Computed values

Q: What does HSE06 give for RbY(TeO3)2 (space group Pnma)?
A: The atomic volume is 19.0 Å³/atom.
Measurements on it find a volume of 17.90 Å³/atom (298 K, diffraction).

Task: estimate the vdW-DF2 result for SnGeS3 (space group #14).
Answer: atomic volume 28.5 Å³/atom
Experimentally, SnGeS3 (P21/c) has a volume of 24.47 Å³/atom (diffraction).

Task: estimate the r²SCAN result for antifluorite magnesium plumbide.
Answer: atomic volume 26.6 Å³/atom
When Mg2Pb (Fm-3m) is measured, the volume is 26.38 Å³/atom (293 K, diffraction).

Task: estimate the AM05 result for C14 ScMn2 (space group P63/mmc).
Answer: atomic volume 13.3 Å³/atom

Q: What does SCAN give for monoclinic germanium phosphide (space group #12)?
A: The atomic volume is 22.5 Å³/atom.
As measured, GeP (C2/m) has a volume of 20.75 Å³/atom (90 K, diffraction).

Q: What does PBE0 give for niobium triselenide (space group #11)?
A: The atomic volume is 23.0 Å³/atom.
As measured, it has a volume of 21.24 Å³/atom (diffraction).

Task: estimate the vdW-DF3-opt2 result for BaLa2In2S7 (space group #55).
Answer: atomic volume 24.2 Å³/atom

Task: estimate the r2SCAN+U, at 300 K with vibrations result for cubic perovskite potassium cobalt fluoride.
Answer: atomic volume 13.7 Å³/atom
As measured, it has a volume of 13.49 Å³/atom (diffraction).

Task: estimate the vdW-DF2 result for zinc germanate (space group #148).
Answer: atomic volume 14.5 Å³/atom
Experimentally, it has a volume of 13.41 Å³/atom (diffraction).

Q: What does MACE-MPA-0 (a learned potential that was trained on PBE), at its own relaxed structure and not DFT's give for Co2TiSi (space group #225)?
A: The atomic volume is 11.6 Å³/atom.

Q: What does MS2 give for zirconium triselenide (space group #11)?
A: The atomic volume is 24.7 Å³/atom.
Experimentally, it has a volume of 23.74 Å³/atom (diffraction).

Q: What does vdW-DF-cx give for CsCu2I3 (space group #63)?
A: The atomic volume is 33.5 Å³/atom.
Experimentally, CsCu2I3 (Cmcm) has a volume of 34.94 Å³/atom (diffraction).